According to optB88-vdW, strontium peroxide (Immm, orthorhombic) has a volume per atom of 15.6 Å³ per atom. Experiment gives SrO2 (I4/mmm) a volume of 13.76 Å³/atom (diffraction).
According to DFT (r2SCAN), Pt6CdAg3 (Pm, monoclinic) (biaxial ε_∥ = +0.75%, (010) plane) (remark: without LO-TO splitting) has a highest-frequency Γ mode without LO–TO splitting of 202 1/cm.
According to PBEsol+DMFT, cubic nickel diphosphide has a max. long-lived d moment (PM state) of 0.044 μ_B, a maximum short-time (τ = 0) d-shell moment of 1.045 μ_B and a quasiparticle mass enhancement factor m*/m_b of 1.070.
According to rSCAN, Rh2In2Sn (P-3m1, trigonal) has a near-Fermi-level density of states (DOS, window half-width ≈ 0.2 eV) of 0.412 states/eV per atom.
According to DFT (PBEsol), NbCoRuSi2 (I-4m2, tetragonal) (same cell size and shape as NbCoNiSi2) has a wavenumber of the lowest-lying optical phonon at the Brillouin zone centre (negative if imaginary) of 151.5 1/cm.
At the DFT (r2SCAN) level, Fr2KYCl6 (Fm-3m, cubic) shows a volume per atom of 35.4 Å³ per atom.
At the DFT (r2SCAN) level, Sn2Bi2S5 (Cm, monoclinic) shows a volume per atom of 27.2 Å³ per atom.
At the DFT (PBEsol) level, RhAg (P-3m1) (on the lattice of RhPd) shows a resistivity–mean free path product in the basal plane of 6.688 10⁻¹⁶ Ω m² and a ρ_0λ along c of 11.09 10⁻¹⁶ Ω m².
According to PET-MAD-S 1.6 (machine-learned potential), MnP-type palladium monogermanide has a volume per atom of 16.2 Å³ per atom. When PdGe (Pnma) is measured, the volume is 15.75 Å³/atom (diffraction).
According to RS-DDH, tin monosulfide (Pnma, orthorhombic) (+2.4% strain applied along the [001] axis) has a theoretical band gap of 0.82 eV. As measured, unstrained SnS (Pnma) has a band gap of 1.1 eV.
At the hybrid DFT (HSE06) level, HfZrTi2Ni4Ge4 (Pm, monoclinic) (strained +3.38% in shear between [010] and [001]) shows a wavenumber of the lowest-lying optical phonon at the Brillouin zone centre (negative if imaginary) of 113.6 1/cm.
At the GW (G0W0@PBEsol) level, InAlBP3 (Cm, monoclinic) (same cell size and shape as InAlBAs3) shows a theoretical band gap of 1.33 eV.
According to RPA@PBEsol, Fe2GaC (C2/m, monoclinic) (remark: not the ground state; doubtful: it includes the strain energy of another functional's geometry) has a formation energy from the elements of 0.05 eV per atom.
According to optB88-vdW, TaFeIr2 (I-4m2, tetragonal) (remark: not the ground state) has a theoretical band gap of 0.00 eV.
According to DFT (r2SCAN), Zr2RhGe (P21/m, monoclinic) has a mean distance between the rhodium site and the 9 closest atoms of 2.780 Å.
According to DSH, Cd3PBrI2 (Pm, monoclinic) (-1.5% strain applied along the [010] axis) has a theoretical E_g (direct) of 2.768 eV.